Simulation summary

According to MACE-MPA-0 (machine-learned potential), tetragonal ZrGaAl (P4/nmm, #129) has a bulk modulus of 106 GPa.
At the HSE12s+SOC level, tetragonal TaMoGa (I4mm, #107) shows a density of states within about 0.2 eV of the Fermi level of 0.187 states/eV per atom and a mean Fermi velocity of 3.966 10⁵ m/s.
According to PET-OMat-S (machine-learned potential), Ta3B4 (Immm) has a volume of 10 Å³ per atom. Measurements on Ta3B4 (Immm) find a volume of 10.30 Å³/atom (diffraction).
At the r2SCAN meta-GGA level, TiAu4 (I4/m) (+1.6% biaxial strain in the (110) plane) (remark: without LO-TO splitting) shows a highest zone-center phonon frequency of 194 cm⁻¹.
According to optB86b-vdW, Ti$_{2}$CSi MAX phase (+1% biaxial strain in the (0001) plane) has a volume of 13 Å³ per atom.
At the r²SCAN-L level, InAl4Sb4As (Cm) shows a volume of 29 Å³ per atom.
At the DFT-LDA level, stannite Cu$_{2}$HgGeS$_{4}$ shows a calculated band gap of 0.0 eV. In experiments on Cu2HgGeS4 (high-temperature orthorhombic, Pmn21), the band gap is 1.6 eV.
According to r2SCAN meta-GGA, β-tin (+2.4% biaxial strain in the (100) plane) has an electron-phonon coupling constant λ of 1.115 and an electrons' mean free path at 300 K of 6.683 nm. Experimentally, unstrained Sn (I41/amd) has an electron–phonon coupling constant of 0.6 (by McMillan's formula).
According to HSE06 hybrid DFT, orthorhombic Pb$_{3}$MgSeTe$_{3}$ (Amm2, #38) has a volume of 32 Å³ per atom.
According to DFT-LDA, Cu2SnBr6 (R-3) (at 4 GPa) has a calculated band gap of 0.4 eV.
According to PET-OMat-S+D3(BJ) (machine-learned potential), trigonal MgZn$_{2}$N$_{2}$ (P$\bar{3}$m1, #164) has a volume of 11 Å³ per atom.
According to HSE12, tetragonal TaNbAg (P4/nmm, #129) has a calculated band gap of 0.0 eV.